Within DFT-PBEsol, Se replacing As (next to 2 Hf and 4 Mo) in HfMoAs2 (Imm2, orthorhombic) (site fraction 1/18) is found to have a substitution energy of 0.05 eV. Experimentally, SiO2 (C2221) has a = 5.034, b = 8.755, c = 8.212 Å (diffraction, on the paper's own axes) and a density of 2.26 g/cm³ (α-tridymite, natural mineral). orthorhombic tridymite (SiO2) (C2221, orthorhombic) was studied in DFT-PBEsol, where its a equals 4.982 Å, its b lattice parameter equals 8.842 Å, its c-axis length equals 8.311 Å, its density equals 2.180 g/cm3, its mean NN distance equals 1.615 Å and its shortest nearest-neighbor distance equals 1.610 Å. Within MACE-MPA-0 (machine-learned potential), a neutral O interstitial in HfZr5N6 (P2/m) (24-atom cell, from the pure elements) is found to have a defect formation energy of -0.38 eV. The (10-10) surface of δ′-NbN (P63/mmc, hexagonal) (5.1 Å thin film) was studied in PET-OMat-S (machine-learned potential), where its surface energy per unit area equals 1.64 J m-2. CdAlGaSe4 (I-4, tetragonal) was studied in DFT (r2SCAN), where its ΔEf equals -0.86 eV/atom. Within DFT-PBEsol, a neutral Ga vacancy in GaAs (P3m1) (36-atom cell, Ga-rich) is found to have a defect formation energy of 2.96 eV. A neutral Al-on-Mo antisite (next to 12 Al) in Mo2CuAl5 (P4/mmm, tetragonal) (relative to the pure elements, supercell of 32 atoms) was studied in MACE-MPA-0 (machine-learned potential), where its defect formation energy equals 1.31 eV. Mg4Si3GeN8 (P1) was studied in DFT-PBE, where its hole effective mass (harmonic mean over directions) equals 1.595 mₑ and its mixing energy relative to MgGeN2 and MgSiN2 in the Pna21 structure equals 4.205 meV atom⁻¹. GeSi2C2Sn (Cm, monoclinic) was studied in DFT-PBEsol, where its ΔEf equals 0.40 eV/atom. In the lab, Mg0.5Zn0.5O (alloy, P63mc) shows a band gap of 4.5 eV (film). Within DFT (r2SCAN), the (110) surface of ordered Mg0.5Zn0.5O (P4/mmm, tetragonal) (8.5 Å thin film) is found to have a computed band gap Eg of 1.87 eV. Within DFT-PBEsol, the (100) surface of Mn2Au5 (C2/m, monoclinic) (9.0 Å thin film) is found to have a magnetic moment per atom of 1.25 μB/atom. The (0001) surface of WPb2 (P6222) (10.2 Å film) was studied in optB86b-vdW, where its average DOS within approximately ±0.2 eV of the Fermi level equals 0.954 states/eV per atom. A sheet of ordered Sn0.5Ge0.5C was studied in SevenNet-0 (machine-learned potential) (remark: doubtful: the cell and its end members may not have kept one structure), where its mixing enthalpy ΔH_mix with respect to GeC and SnC in the same 2D structure equals 16.44 meV atom⁻¹. Hf2Ti2CN3 (R-3m) was studied in optB88-vdW, where its average DOS within approximately ±0.2 eV of the Fermi level equals 0.346 states/eV per atom. Within DFT (r2SCAN), Au replacing Cd (site 3 of 3) in Th8Cd3Cu (P422, tetragonal) (site fraction 1/6) is found to have an average DOS within approximately ±0.4 eV of the Fermi level of 1.151 states/eV per atom. A neutral Hg vacancy in beta-HgS (32-atom simulation cell, Hg-rich chemical potentials) was studied in r²SCAN+D3(BJ) (remark: doubtful: it includes the strain energy of another functional's geometry), where its defect formation energy equals 2.25 eV. Within DFT-PBE, the (100) surface of ε-Cu3Sn (Pmmn) (4.3 Å film) is found to have an average DOS within approximately ±0.2 eV of the Fermi level of 0.513 states/eV per atom. The (100) surface of In2GaTe3 (Immm, orthorhombic) (6.5 Å thin film) was studied in DFT (LDA), where its WF equals 4.73 eV. Within DFT-PBEsol, the (11-20) surface of CdInAlO4 (R3m, rhombohedral) (5.0 Å thin film) is found to have an ionization potential of 5.69 eV. Sn3Se2S4 (P-1, triclinic) was studied in PBE+D3(BJ), where its cell volume per atom equals 23.6 A^3/atom. MoReS4 (C2/m) was studied in PBE+D3(BJ), where its avg. interlayer spacing equals 6.024 Å. Within DFT-PBEsol, a neutral N vacancy in zincblende ScN (F-43m, cubic) (32-atom simulation cell, N-rich chemical potentials) is found to have a defect formation energy of 4.22 eV. In the lab, AlAs (F-43m) shows a band gap of 2.16 eV (approximate). AlAs (Cmc21, orthorhombic) was studied in HSE06@PBE, where its computed band gap Eg equals 2.36 eV. Within PET-OMat-S (machine-learned potential), the (100) surface of rutile VO2 (6.8 Å thin film) is found to have a surface energy per unit area of 1.04 J m-2.